How well do first-principles methods describe matlockite-type SrClF (P4/nmm)?

### C12
| source | value | notes |
|---|---|---|
| r²SCAN | 28.7 GPa | calculated |
| r²SCAN0 | 28.9 GPa | calculated |
| r²SCAN+D3 | 30.1 GPa | calculated |
| rev-vdW-DF2 | 29.1 GPa | calculated |
| PBE0 | 26.2 GPa | calculated |
| PBEsol | 29.15 GPa | calculated |
| r²SCAN+rVV10 | 30.9 GPa | calculated |
| HSE06 | 26.1 GPa | calculated |
| HSEsol | 29.6 GPa | calculated |
| PBE | 25.07 GPa | calculated |
| LDA | 35.8 GPa | calculated |
| PBE+D3 | 28.1 GPa | calculated |
| optB86b-vdW | 29.9 GPa | calculated |
| r²SCANh | 28.6 GPa | calculated |
| experiment | 29.6 GPa | ultrasonic and Brillouin scattering |

### Lattice constant a
| source | value | notes |
|---|---|---|
| vdW-DF-cx | 4.099 Å | calculated |
| PBEsol | 4.092 Å | calculated |
| RPBE | 4.249 Å | calculated |
| r²SCAN0 | 4.111 Å | calculated |
| HSE06 | 4.139 Å | calculated |
| B3LYP | 4.181 Å | calculated |
| vdW-DF3-opt2 | 4.1 Å | calculated |
| PBE0 | 4.136 Å | calculated |
| LDA | 4.018 Å | calculated |
| optB88-vdW | 4.121 Å | calculated |
| revTPSS | 4.13 Å | calculated |
| r²SCAN | 4.127 Å | calculated |
| PBE | 4.166 Å | calculated |
| revPBE+D3 | 4.137 Å | calculated |
| experiment | 4.126 Å | - |
| experiment | 4.126 Å | diffraction |
| experiment | 4.129 Å | PbFCl type |

### C11
| source | value | notes |
|---|---|---|
| r²SCANh | 95.8 GPa | calculated |
| vdW-DF2 | 85.4 GPa | calculated |
| HSEsol | 97.1 GPa | calculated |
| PBE | 81.66 GPa | calculated |
| r²SCAN | 94.6 GPa | calculated |
| vdW-DF3-opt2 | 94.8 GPa | calculated |
| PBE0 | 88.7 GPa | calculated |
| rVV10 | 92.2 GPa | calculated |
| HSE06 | 87.9 GPa | calculated |
| LDA | 106 GPa | calculated |
| PET-OMAD-S (machine-learned potential) | 91.61 GPa | calculated |
| optB86b-vdW | 93.1 GPa | calculated |
| PBEsol | 92.82 GPa | calculated |
| LAK | 101 GPa | calculated |
| experiment | 93.8 GPa | ultrasonic and Brillouin scattering |